DFT results

Compound; Space group; Case; Method; Result; experiment
HfWZr2C4; Pmmm; -; HSE; electronic density of states near the Fermi level (within about 0.2 eV) 0.256 states/eV per atom; -
B2 AlRu; Pm-3m; -; revTPSS; volume per atom 13.2 Å3/atom; volume 13.39 Å³/atom (diffraction)
rhombohedral CInTa2; R3m; lattice parameters set to Hf2InC values; DFT-LDA; "electronic density of states near the Fermi level (within about 0.2 eV) 0.427 states/eV per atom; average v_F 4.560 10⁵ m/s"; -
BaPbCu4O6; C2/m; -; r²SCAN; "ρ_calc 6.723 g/cc; mean nearest-neighbour (NN) spacing 2.022 Å; cell parameter a 7.887 Å; b-axis length 7.537 Å; c 6.098 Å; angle β between the conventional lattice vectors a and c 108.8 deg"; -